Calculated properties

B2NP [Cm, #8], +0.75% [010] uniaxial strain / PBE+D3(BJ) / compression modulus 188 GPa
ferroelectric lithium metatantalate [R3c, #161] / PET-OMAD-S (machine-learned potential) / compression modulus 128 GPa [experiment: bulk modulus 126.36 GPa (trigonal, 298 K, adiabatic, Hill average of single-crystal elastic constants)]
α-elemental tin, ε_biax = +1% in the (001) plane / PBE / calculated electronic band gap 0.0 eV [experiment: unstrained Sn (α, Fd-3m): band gap 0.0 eV (300 K)]
rutile germanium(IV) oxide [P42/mnm, #136], (001)-plane biaxial strain: -3.6%, cell clamped out of plane / rigid-ion Morse (force field) (remark: without LO-TO splitting) / highest Γ-point phonon frequency 1091 cm⁻¹ [experiment: unstrained GeO2 (rutile-type, P42/mnm): highest zone-centre phonon 873 cm⁻¹ (300 K, micro-Raman spectroscopy)]
bcc elemental barium / PBEsol / density 3.918 g cm⁻³ / average nearest-neighbor distance 4.229 Å / cell length a 4.883 Å / ⟨d⟩ from the Ba site to its 8 NNs 4.229 Å [experiment: density 3.62 g/cm³ (298 K), a = 5.03 Å (bcc)]
ScGaN2 [P-4m2] / GW (G0W0@PBEsol) / calculated electronic band gap 3.0 eV
AuY [Pm-3m], on the lattice of MgY / PBE+SOC / calculated electronic band gap 0.0 eV
CdO [Fm-3m] / PBE (remark: doubtful) / density of states within about 0.4 eV of the Fermi energy 0.048 states/eV per atom
W3Nb2 [I4/mmm, #139] / PBEsol / lowest zone-center optical phonon frequency (negative if imaginary) 105.0 cm⁻¹ / e-ph resistivity at 300 K (I ∥ ab) 4.604 uOhm cm / c-axis electron-phonon resistivity at 300 K 6.112 uOhm cm / λ 0.245 / electronic mean free path ℓ at 300 K 17.21 nm
Cs2ClF [P4/mmm, #123] / PBEsol / modulus of rigidity (Hill average) 7.89 GPa / polycrystalline Young's modulus (Hill) 20.58 GPa / highest phonon frequency at q = 0 for the cell used in the calculation 149.6 cm⁻¹ / νH 0.303 / longitudinal sound speed in the polycrystalline material 2.720 km s⁻¹ / transverse elastic wave velocity in the polycrystal 1.445 km s⁻¹
HfMoTi2N4 [I-4m2, #119], in the HfZrTi2N4 lattice / PBEsol / average nearest-neighbor distance 2.151 Å / ⟨d⟩ from the Mo site to its 6 NNs 2.212 Å
ZrMoNb2N4 [P-6m2, #187] / PET-OMAD-S (machine-learned potential) / lowest zone-center optical phonon frequency (negative if imaginary) 116.0 cm⁻¹
c-boron nitride / PET-OMAD-S (machine-learned potential) / modulus of rigidity (Hill average) 337.4 GPa / polycrystalline Young's modulus (Hill) 773.1 GPa / elastic stiffness coefficient c11 708.0 GPa / elastic stiffness coefficient c12 191.6 GPa / elastic stiffness coefficient c44 403.5 GPa / νH 0.146 [experiment: shear modulus 409 GPa (cubic, isotropic average), Young's modulus 850 GPa (cubic, polycrystal, bulk, 100 nm indent depth, nanoindentation), C11 820 GPa (cubic (c-BN)), C12 190 GPa, C44 480 GPa, Poisson's ratio 0.15 (cubic)]
O3-NaRhO2 [R-3m] / PBEsol / calculated electronic band gap 1.2 eV [experiment: band gap 1.8 eV (298 K, UV-vis diffuse reflectance)]
HfZrC [R3m], on the lattice of HfTiC / LDA / calculated electronic band gap 0.0 eV
hexagonal niobium diboride, ε_biax = -1% in the (11-20) plane / CHGNet 0.3.0 (machine-learned potential) / lowest zone-center optical phonon frequency (negative if imaginary) 154.1 cm⁻¹
L11 PtCu [R-3m, #166], ε_biax = +3% in the (0001) plane / PBEsol / calculated electronic band gap 0.0 eV
rock-salt caesium chloride / PBE+D3 / E − E(CsCl-type) -1.37 meV atom⁻¹
Cu2Al3 [P-3m1, #164], ε_biax = +2% in the (0001) plane / PET-MAD-S 1.6 (machine-learned potential) / V/N 15 Å³/atom
Cd2STe [R3m, #160] / PBE / V/N 31 Å³/atom
CsCl-type TaMo, in the WMo lattice / PBEsol / νH 0.339 / longitudinal sound speed in the polycrystalline material 5.504 km s⁻¹ / transverse elastic wave velocity in the polycrystal 2.715 km s⁻¹ / Debye temperature from elastic constants 363.7 K
TiTaN [P3m1, #156] / PBEsol / Debye temperature from elastic constants 499.1 K
TaTiGe2Si2 [F222] / r2SCAN / lowest zone-center optical phonon frequency (negative if imaginary) 125.9 cm⁻¹
Ta2VN3 [P-6, #174] / r2SCAN / ΔEf -1.2 eV/atom